Calculations on Pb2Pt2Y2Li (P-4m2) with r2SCAN yield a magnetization M of 0.00 μB per atom.
With r2SCAN, we obtain for Cu2MgTiO4 (P2/m) (no spin) a rigidity modulus of 57 GPa and a Young's modulus (Y) of 153 GPa.
Calculations on RbGeF3 (R3c) with r2SCAN yield a volumetric mass density of 3.54 g/cm³, a formation energy with respect to competing phases of 97 meV per atom and a cohesion energy of 4.06 eV/atom.
Calculations on BiMn2Sb (P6_3/mmc) with r2SCAN yield a volumetric mass density of 7.79 g/cm³, a cohesion energy of 2.93 eV/atom and an electronic density of states at the Fermi level N(E_F) of 0.219 per eV per atom.
With PBE, we obtain for PtLi2O3 (C2/m) a formation energy per atom of -1.34 eV/atom.
With r2SCAN, we obtain for Cr5RbSe8 (P2/m) a volumetric mass density of 4.92 g/cm³, a formation energy with respect to competing phases of 35 meV per atom and a cohesion energy of 3.67 eV/atom.
Calculations on TcSnBa2O6 (P4/mmm) with HSE06 yield a computed direct band gap of 2.38 eV and a volumetric mass density of 7.22 g/cm³.
With r2SCAN, we obtain for PbIr (P6_3/mmc) a magnetization M of 0.00 μB per atom.
Calculations on MnClF2 (I4/mcm) with r²SCAN+U+rVV10 yield a magnetization M of 1.00 μB per atom.
With r²SCAN+rVV10, we obtain for PtI3Cl (Pc) a volumetric mass density of 6.28 g/cm³, a formation energy with respect to competing phases of 17 meV per atom and a cohesion energy of 2.65 eV/atom.
Calculations on Pt3Ti2 (I4_1/a) with PBE yield a volumetric mass density of 14.42 g/cm³, a formation energy with respect to competing phases of 32 meV per atom, a cohesion energy of 6.35 eV/atom and an electronic density of states at the Fermi level N(E_F) of 0.56 per eV per atom.
With r2SCAN, we obtain for NaBH4 (R3m) a volume per atom of 10.0 Å3/atom.
In experiments on Li2ZnGeSe4 (Pc), the volume is 23.15 Å³/atom (296 K, diffraction). Calculations on Li2ZnGeSe4 (Pc) with r²SCAN+rVV10 yield a volume per atom of 23.1 Å3/atom.
With HSE06, we obtain for BeLiBO3 (P1) a computed direct band gap of 8.56 eV.
In the lab, MgGeN2 (Pna21) shows a band gap of 4.28 eV (film, optical transmittance). With HSE06, we obtain for orthorhombic MgGeN2 a computed VBM–CBM gap of 4.14 eV.
Calculations on PbS2O6 (R-3) with r²SCANh yield a computed VBM–CBM gap of 5.11 eV.